Simulation summary

* Mg1 Te1, (010)-oriented film, ~14 Å thick, outermost Te replaced by S: GGA-PBEsol calculated minimum direct band gap 1.811 eV
* F6 Ge1 Tl2 (Fm-3m): r²SCAN calculated VBM–CBM gap 5.24 eV
* Al3 As1 Ga3 P5 (P1): HSE B0 87 GPa
* ordered Sc0.5In0.25Al0.25N (Cmmm), substitutional magnesium impurity at the aluminum site, substituted fraction x = 1/6: HSE calculated widest band gap in the vicinity of the Fermi level 2.046 eV, calculated E_gap (HOMO-LUMO) 0.000 eV
* ordered K0.4Li0.6I (C2/m), neutral missing potassium atom, 30 atoms/cell: SCAN calculated widest band gap in the vicinity of the Fermi level 4.678 eV, calculated E_gap (HOMO-LUMO) 0.000 eV
* BaNiF4 (Cmc21), (010) surface, 21.6 Å film: r²SCAN surface energy γ 0.36 J/m2
* As1 Ca1 Mg1 Sb1 Sr1 (Cmc21), (100) slab, 9.0 Å thin film: vdW-DF3-opt2 calculated minimum direct band gap 0.534 eV
* Pb5Se3Te2 (Immm): r²SCAN V/N 31.6 A^3/atom
* Ca2Mg3Y (P4/mmm), (110) surface, 8.1 Å film: HSE (remark: doubtful: it includes the strain energy of another functional's geometry) surface energy γ 0.73 J/m2
* InSbSe, Te substituting for Sb (site 2 of 2) in a sheet, 1 in 12: r²SCAN+rVV10 (remark: doubtful) workfunction 3.77 eV
* HfSiO4 (I41/amd): r²SCAN unit-cell parameter a 6.582 Å, c 5.972 Å [expt.: a = 6.571, c = 5.972 Å (zircon-type tetragonal, ceramic, 300 K, X-ray diffraction)]
* Ir1 La1 O6 Sb1 (P312), (11-20) slab, 7.9 Å thin film: MACE-MPA-0 (machine-learned potential) surface energy γ 1.18 J/m2